First-principles data

## Cr3B4 (space group Immm)
PBE0 results
remark: in its own antiferromagnetic order
net moment: 0.0 μB/atom

## orthorhombic cerium tritelluride (space group Cmcm)
LAK results
energy of formation: -1.1 eV/atom

## matlockite-type strontium chlorofluoride (space group P4/nmm)
r2SCANh results
lattice constant a: 4.119 Å
lattice constant c: 6.971 Å
experiment: a = 4.126 Å (PbFCl type)

## B2 nickel titanium (space group Pm-3m)
r2SCAN+D4 results
net moment: 0.0 μB/atom

## rock-salt rubidium bromide (space group Fm-3m)
vdW-DF3-opt2 results
longitudinal speed of sound: 2.71 km/s
transverse speed of sound: 1.47 km/s
Debye temperature: 133 K
experiment: longitudinal speed of sound = 2.58 km/s (298 K), transverse speed of sound = 1.387 km/s (rock salt, single crystal, 295 K, Hill average of single-crystal constants, ultrasonic pulse), Debye temperature = 130 K (measured at about half the Debye temperature)

## hexagonal PbTaSe2 (space group P-6m2)
B3LYP results
net moment: 0.0 μB/atom

## empressite (AgTe)
optB88-vdW results
remark: it relaxed far from the starting structure
volume: 27 Å³/atom
experiment: volume = 25.74 Å³/atom (diffraction)

## tetragonal Na3MoO4Cl (space group P4/nmm)
r2SCAN+D3 results
energy of formation: -2.2 eV/atom

## KBH4 (space group P42/nmc)
r2SCAN results
energy of formation: -0.5 eV/atom
experiment: KBH4 (Fm-3m): formation enthalpy = -220 kJ/mol

## rhombohedral germanium monotelluride
PBE results
volume: 28 Å³/atom
experiment: GeTe (Fm-3m): volume = 27.27 Å³/atom (diffraction)

## spinel zinc thiochromite (space group Fd-3m)
revPBE results
isotropic shear modulus: 39.3 GPa
isotropic Young's modulus: 102 GPa
isotropic Poisson's ratio: 0.290
elastic constant C11: 124 GPa
elastic constant C12: 58.8 GPa
elastic constant C13: 58.8 GPa

## monoclinic BeAlSiO4(OH) (space group P2_1/c), crystal structure from r2SCAN with D4 dispersion
r2SCAN results
remark: of the electrons alone, at long wavelengths
refractive index: 1.66
birefringence: 0.0196
experiment: refractive index = 1.665 (euclase, single crystal, at 589 nm, mean of principal indices), size of the birefringence = 0.019 (euclase, single crystal, at 589 nm)